Calculated properties

RbPS3 (110) surface (Immm, #71), 21.4 Å thick film; r2SCAN+D3(BJ); CBM depth below vacuum: 3.20 eV
Li2MgTiO4 (I-4m2, #119), neutral V_O defect (6-fold site), 40-atom supercell; DFT-LDA (remark: doubtful: the moment doesn't fit the electron count, so bands are partly filled on this k-mesh); calculated maximum bandgap in the neighbourhood of the Fermi energy: 2.251 eV; calculated occupied-unoccupied gap: 0.000 eV
Fe3Sn, (10-10) film, about 9 Å thick, with Ga for the outermost Sn; PBEsol+DMFT; maximum long-time d-shell magnetic moment in the paramagnetic phase: 2.328 Bohr magnetons; largest equal-time local magnetic moment of any d shell: 2.633 Bohr magnetons
ordered MoTe1.25S0.75 (Cm, #8); SG4; hole effective mass (harmonic mean over directions): 1.781 m₀
HfFe2Ge (Fm-3m, #225), neutral V_Hf defect, 32-atom supercell; HSE (remark: doubtful: the moment doesn't fit the electron count, so bands are partly filled on this k-mesh); calculated occupied-unoccupied gap: 0.000 eV; total magnetic moment per cell: 31.75 Bohr magnetons; max. atomic spin moment ms: 2.875 Bohr magnetons
RhCo, (110) surface slab, roughly 9 Å in thickness, a {100} face of the cubic parent, outermost cobalt substituted with aluminum; GGA-PBEsol; E_vac − EF: 5.02 eV
O3-NaCoO2 (11-20) surface (R-3m, #166), 5.8 Å thick film; r²SCAN (remark: doubtful: the run may have ended in a false, metastable or unconverged electronic or spin state); CBM depth below vacuum: 4.41 eV
ordered CaPtSi0.5Ge0.5 (P21, #4); GGA-PBEsol; formation energy: -0.92 eV/atom
RhPd2In6 (11-20) surface (P-3m1, #164), 4.5 Å thick film; GGA-PBEsol; E_vac − EF: 4.31 eV
Cu2SnTe3 (010) surface (Imm2, #44), 6.4 Å thick film; r2SCAN+SOC; CBM depth below vacuum: 4.68 eV
YTiGe (I4/mmm, #139); GGA-PBEsol; V/N: 20.4 Å3/atom [experiment: volume 20.85 Å³/atom (diffraction)]
PtGaS (P21), (100) surface, 11.0 Å film; r2SCAN+SOC; IP: 5.22 eV
PdNiAuIn2 (P3m1, #156), neutral Pd_In defect (next to 3 Au and 6 Pd), relative to the pure elements, supercell of 30 atoms; r²SCAN; E_f: 0.97 eV
FeNiZn2 (P4/mmm, #123); HSE (remark: doubtful: it includes the strain energy of another functional's geometry); formation energy: -0.10 eV/atom
Cu3Si2 (R-3m, #166), neutral V_Cu defect (next to 6 Cu and 6 Si), Si-rich case, periodic cell with 35 atoms; vdW-DF3-opt2 (remark: doubtful: it includes the strain energy of another functional's geometry); E_f: 0.50 eV
Zr2W2C3 (R-3m, #166), Hf_W defect, 1 in every 8 substituted; HSE; substitution energy E_sub: -0.76 eV
rock-salt ScN (Fm-3m), Re substituting for Sc, 3.7% Re; HSE (remark: doubtful: the cells may be in different spin or electronic states, so their differences needn't come from the stated change); DOS near EF (about ±0.4 eV): 0.109 states/eV per atom
Fe2Ir5Rh5 (P-1, #2); GGA-PBEsol (remark: not the ground state); a-axis length: 4.612 Å; unit cell dimension b: 4.614 Å; c: 8.838 Å
Sr4PSbICl (P2/m, #10); GGA-PBEsol; V/N: 34.3 Å3/atom
TiNi3Si4 (Pmc21, #26), neutral V_Ni defect (12-fold site), 32-atom supercell; GGA-PBEsol; DOS near EF (about ±0.4 eV): 0.447 states/eV per atom
ordered ZnSn0.5Ge0.5O3 (R3, #146); r²SCAN; formation energy: -1.75 eV/atom
In4SnTe5 (100) surface (I4/mmm, #139), 8.8 Å thick film; HSE (remark: doubtful: it includes the strain energy of another functional's geometry); surface energy per unit area: 0.20 J/m^2
TiNi3Si8 (C2/m, #12), As_Si defect (site 2 of 4), 1 in every 24 substituted; r²SCAN; DOS near EF (about ±0.4 eV): 0.358 states/eV per atom
La2AlSi (Pmc21, #26), Pb_Si defect, 1 in every 8 substituted; r²SCAN; a-axis length: 4.196 Å; unit cell dimension b: 6.180 Å; c: 8.669 Å; ⟨dNN⟩ (dopant site, 2-fold coordination): 2.831 Å; per-atom volume change ΔV/V0: 1.836 %